Compound & Symmetry & Case & Functional & Remark & Result & experiment \\
\hline
Al3B5N8 & Pm & - & DFT (LDA) & - & atomic volume 9.5 A^3/atom & - \\
hexagonal Cd3B2Si3C2 & P-6m2, No. 187 & - & DFT (LDA) & - & N(E) within ~0.2 eV of EF 0.260 states/eV per atom & - \\
tetragonal HfSi4C5 & I-4m2, No. 119 & - & GFN1-xTB (tight binding) & without LO-TO splitting & maximum zone-center phonon frequency (no LO-TO splitting) 736 cm-1 & - \\
rhombohedral FeMn2SnO6 & R3, No. 146 & - & DFT-PBE & not the ground state & ρ 5.690 g cm⁻³; mean NN distance 2.004 Å; cell length a 5.259 Å; c lattice constant 13.91 Å; ⟨d⟩ from the Fe site to its 6 NNs 2.099 Å & - \\
LaY2AlO6 & Pmn21 & - & DFT-r2SCAN & - & calculated direct gap Eg,dir 4.449 eV & - \\
rhombohedral In2Ga2As3F3 & R3, No. 146 & - & DFT (LDA) & - & atomic volume 21.7 A^3/atom & - \\
RuCoNiGe6 & P3m1 & on the lattice of RuCoNiSi6 & DFT-PBEsol & - & calculated E_gap 0.00 eV & - \\
hcp lithium metal & - & +1% uniaxial strain along [11-20] & r²SCAN+rVV10 & - & atomic volume 21.0 A^3/atom & unstrained Li (P63/mmc): volume 21.34 Å³/atom (78 K, diffraction) \\
CdZn3S4 & P3m1 & +0.75% biaxial strain in the (10-10) plane & DFT (LDA) & - & calculated E_gap 1.62 eV & Cd0.25Zn0.75S (alloy, P63mc): band gap 3.2 eV (film, optical absorption) \\
rhombohedral La2PbTiO6 & R-3, No. 148 & - & r²SCAN+rVV10 & without LO-TO splitting & maximum zone-center phonon frequency (no LO-TO splitting) 661 cm-1 & - \\
CrCl3 & - & sheet & DFT-PBE & - & largest local magnetic moment (spin contribution) 2.637 Bohr magnetons & - \\
cubic indium(III) oxide & - & - & DFT-PBEsol & without LO-TO splitting & maximum zone-center phonon frequency (no LO-TO splitting) 598 cm-1 & highest zone-centre phonon 628 cm⁻¹ (cubic bixbyite, powder, 300 K, Raman scattering) \\
tetragonal SbI2 & I4/mmm, No. 139 & - & PBE+D3(BJ) & - & atomic volume 32.2 A^3/atom & - \\
rhombohedral ordered Ga0.8Al0.2As0.4Sb0.6 & R3m, No. 160 & - & PET-OMat-S (machine-learned potential) & - & min. optical phonon freq. at Γ (imag. as negative) 32.74 cm-1 & - \\
orthorhombic MgHfTiO5 & Amm2, No. 38 & -3% biaxial strain in the (100) plane & DFT-PBEsol & - & atomic volume 11.8 A^3/atom & - \\
monoclinic HfPt3Si4 & Pm, No. 6 & - & r²SCAN+rVV10 & - & N(E) within ~0.2 eV of EF 0.437 states/eV per atom & - \\